[PBE] Ba2MgF6 (space group No. 164): average volume per atom = 17.3 Å3/atom
[revPBE+D3(BJ)] AuCuSn2 (space group P-3m1), +1.5% biaxial strain in the (10-10) plane: calculated energy band gap = 0.00 eV
[PBE] Li3Cu2Zn3 (space group No. 99): average volume per atom = 13.8 Å3/atom
[r2SCAN] Li2Zn (space group P6/mmm): Debye temperature derived from elastic moduli = 340.6 K
[MACE-MPA-0 (machine-learned potential)] WCo2Al (space group No. 123): lowest optical phonon frequency at Γ (imaginary shown as negative) = 126.7 1/cm
[HSE06@PBE] HfPtS4 (space group No. 10): calculated Eg (direct) = 1.837 eV
[r2SCAN] tetragonal Ruddlesden-Popper Sr3Hf2O7, at 4.5 GPa: dilatation ΔV/V = -2.795 %
[PBE] NiPdMn2Co4O8 (space group No. 12): calculated density = 6.440 g/cc, mean nearest-neighbour distance = 1.902 angstrom, lattice parameter a = 9.870 angstrom, lattice constant b = 5.750 angstrom, length of lattice vector c = 6.676 angstrom, lattice parameter β (conventional cell) = 119.6 °
[PET-MAD-S 1.6 (machine-learned potential)] GeSi5N8 (space group No. 82), +0.75% biaxial strain in the (100) plane: average volume per atom = 9.9 Å3/atom
[SevenNet-l3i5 (machine-learned potential)] Pb3SnTi2O9 (space group No. 164): c44 = 71.23 GPa, Poisson's ratio (Hill) = 0.247, polycrystalline longitudinal sound velocity = 5.162 km s⁻¹, polycrystalline transverse sound velocity = 2.993 km s⁻¹, Debye temperature derived from elastic moduli = 418.7 K
[PBE] rock-salt ZnO (space group Fm-3m): Poisson's ratio (Hill) = 0.334, polycrystalline longitudinal sound velocity = 6.121 km s⁻¹, polycrystalline transverse sound velocity = 3.057 km s⁻¹, Debye temperature derived from elastic moduli = 470.7 K; vs observed: ZnO (P63mc): Poisson's ratio 0.345 (isotropic average of measured elastic constants), transverse speed of sound 2.86 km/s (298 K); ZnO (wurtzite, P63mc): Debye temperature 416 K (extrapolated to 0 K); ZnO (zincite, P63mc): longitudinal speed of sound 6.4 km/s
[PET-MAD-S 1.6 (machine-learned potential)] AlBSb2 (space group No. 160), +1.5% biaxial strain in the (0001) plane: average volume per atom = 24.2 Å3/atom